Computed values

formula  symmetry  measured  theory  total (electronic + ionic) dielectric constant
InIrSe  Pmn21, #31  -  DFT-PBE  36.2
Sr6CaH12Br2  P-6, #174  -  DFT-r2SCAN  12.0
Tl2SnCl6  Fm-3m, #225  -  r2SCAN+rVV10  18.4
CsHfF5  C2/m, #12  -  DFT-r2SCAN  9.8
K2PdSe2  Immm, #71  -  r2SCAN+rVV10  9.0
PbZrF6  P2/c, #13  -  r2SCAN+rVV10  17.6
Rb2PdAs2  Cmcm, #63  -  r2SCAN+rVV10  10.7
Zr(SCN)2S  P-1  -  DFT-r2SCAN  21.3
RuTeSe  P213  -  DFT-r2SCAN  22.0
Ca(BF4)F  C2/c  -  r2SCAN+rVV10  5.0
Sr(IO3)2  P21  -  DFT-r2SCAN  10.6
PbSc2Br6Cl2  P2, #3  -  DFT-r2SCAN  12.7
NaLaOS  P4/nmm  -  r2SCAN+rVV10  18.4
NaZr2N3  Cm  -  DFT-r2SCAN  73.0
Rb2Th2O5  C2/m, #12  -  DFT-PBE  15.8
BaY2Si3O10  P4/mmm, #123  -  DFT-r2SCAN  23.3
2H-SnS2  P-3m1, #164  static permittivity 17.8 (in the basal plane)  r2SCAN+rVV10  13.1
AlB2P3O12  P1, #1  -  DFT-r2SCAN  4.0
RbF3  R-3m, #166  -  r2SCAN+rVV10  6.4
Cu3VSe4  P-43m  -  DFT-r2SCAN  8.2
RbNaTa2O6  R3m  -  DFT-r2SCAN  151.6
K2AuNbO4  Amm2, #38  -  r2SCAN+rVV10  49.5
NaClO2  C2/c, #15  -  r2SCAN+rVV10  4.4
Ra2LaI2Br5  P21/m  -  r2SCAN+rVV10  9.5